Computed values

When MnTlO2 [P-1] is calculated with GGA-PBEsol, the E_form is -1.25 eV/atom.
Experiment gives YLiF4 (I41/a) a density of 3.95 g/cm³ (scheelite, single crystal). When YLF (YLiF4) is calculated with GGA-PBE, the volumetric mass density is 3.86 g/cm3, the formation energy ΔE_cp relative to the most competing phases is -36 meV/atom and the cohesive energy of the solid is 5.50 eV/atom.
We ran r²SCAN on GdPdHg [P-62m] and found that its magnetic moment per atom is 2.48 μB/atom.
We ran r2SCAN+rVV10 fit to orders on CrCs2I4 [P4/mmm] and found that its magnon bandwidth from energy mapping is 3 meV, its θ_CW (fit to energies of magnetic configurations) is -25 K and its spin-wave speed c from a spin model fitted to the energies of magnetic orderings is 2.1 km s⁻¹.
We ran r²SCAN on Mn4La6P4O7 [Pccm] and found that its E_form is -2.54 eV/atom.
We ran GGA-PBE on Sn4Au5Mg4 [P-43m] and found that its volume is 22.3 Å^3/atom.
In the lab, SiS2 (Ibam) shows a formation enthalpy of -250 kJ/mol (298 K, thermochemical tables). When orthorhombic SiS2 [Ibam] is calculated with r2SCAN+rVV10, the E_form is -0.75 eV/atom.
We ran constrained RPA (on r2SCAN's bands without spin) on CuBi2O4 [Pnnm] (bands: r2scan) and found that its cRPA Hubbard U for the frontier d bands is 2.6 eV, its U/W for the frontier d manifold in the constrained random-phase approximation is 4.21 and its energy cost of moving an electron between two ions divided by the hopping broadening of its orbitals is 4.22.
We ran r²SCAN on Rh2PaLu [P21/m] and found that its E_form is -0.94 eV/atom.
When CrGaFeMn3O8 [R3m] is calculated with r2SCAN+U, the volumetric mass density is 5.09 g/cm3 and the total density of states (TDOS) at E_F is 0.05 per eV per atom.
When C8H6O4S2 [P-1] (gap: HSE06, wavelength: 589, thickness: 500) is calculated with r2SCAN+D4, the calculated Kane parameter E_p for the transition across the lowest direct bandgap is 0.32 eV.
When KCsP3 [Fmmm] is calculated with LAK, the volumetric mass density is 2.68 g/cm3.